First-principles data

At the PET-OMAD-S (machine-learned potential) level, Bi2O2Te (space group I4/mmm) (remark: without LO-TO splitting) shows a highest optical phonon frequency at Γ of 376 cm^-1. At the DFT (PBEsol) level, triclinic Ga2MgS3Se (space group P1) (remark: without LO-TO splitting) shows a highest optical phonon frequency at Γ of 356 cm^-1. According to DFT (PBEsol), tetragonal NbTiPb2O6 (space group P4/mmm) (biaxial ε∥ = +2%, (001) plane) (remark: without LO-TO splitting) has a highest optical phonon frequency at Γ of 666 cm^-1. At the HSE06 hybrid DFT level, rhombohedral ordered Cd0.25Zn0.75O (space group R3m) ((11-20)-plane biaxial strain: -2.4%, cell clamped out of plane) (remark: without LO-TO splitting) shows a highest optical phonon frequency at Γ of 628 cm^-1. At the SevenNet-0 (machine-learned potential) level, rhombohedral Al3In2As2Sb3 (space group R3m) (biaxial ε∥ = -1.5%, (0001) plane) (remark: without LO-TO splitting) shows a highest optical phonon frequency at Γ of 303 cm^-1. At the HSE06+D3(BJ) level, trigonal Mo2W2S7Se (space group P3m1) (biaxial ε∥ = -0.75%, (0001) plane) (remark: without LO-TO splitting) shows a highest optical phonon frequency at Γ of 505 cm^-1. According to HSE06 hybrid DFT, Pd4Al3 (space group Immm) (remark: without LO-TO splitting) has a highest optical phonon frequency at Γ of 337 cm^-1. At the HSE06 hybrid DFT level, monoclinic Ga3SeS (space group P2/m) (remark: without LO-TO splitting) shows a highest optical phonon frequency at Γ of 240 cm^-1. At the PET-OMAD-S (machine-learned potential) level, HgPb2I4 (space group C2/m) (remark: without LO-TO splitting) shows a highest optical phonon frequency at Γ of 111 cm^-1. In the lab, Cu3N (cubic anti-ReO3, Pm-3m) shows a highest zone-centre phonon of 629.1 cm⁻¹ (film, FTIR reflectivity and transmissivity). At the MACE-MPA-0 (machine-learned potential) level, anti-ReO3 copper nitride (biaxial ε∥ = +1.6%, (110) plane) (remark: without LO-TO splitting) shows a highest optical phonon frequency at Γ of 602 cm^-1. At the DFT-LDA level, tetragonal HgAt2 (space group P42/nmc) (remark: without LO-TO splitting) shows a highest optical phonon frequency at Γ of 123 cm^-1. At the SevenNet-0 (machine-learned potential) level, tetragonal CuSc2O4 (space group P4/ncc) (remark: not the ground state; without LO-TO splitting) shows a highest optical phonon frequency at Γ of 608 cm^-1.